DFT results

Sn₂Ge₃Si₇ [Pm, No. 6], point defect V_Ge× (site 3 of 3), 24-atom supercell
functional: HLE17
computed highest occupied to lowest unoccupied eigenvalue gap: 0.000 eV

SrPtAs(112̄0) [P6̄m2, No. 187], slab thickness = 6.4 Å
functional: HSEsol
computed band gap E_g: 0.00 eV
measured: bulk SrPtAs (P63/mmc): band gap 0 eV (a metal, no gap)

CaBi₂O₄ [C2/m, No. 12]
functional: DFT (PBEsol)
atomic volume: 17.1 Å³/atom

Ru₃PtPd₂Si₃ [Pm, No. 6], point defect Ag_Pt, substituted fraction x = 1/4
functional: hybrid DFT (HSE06)
near-Fermi-level density of states (DOS, window half-width ≈ 0.4 eV): 0.466 states/eV per atom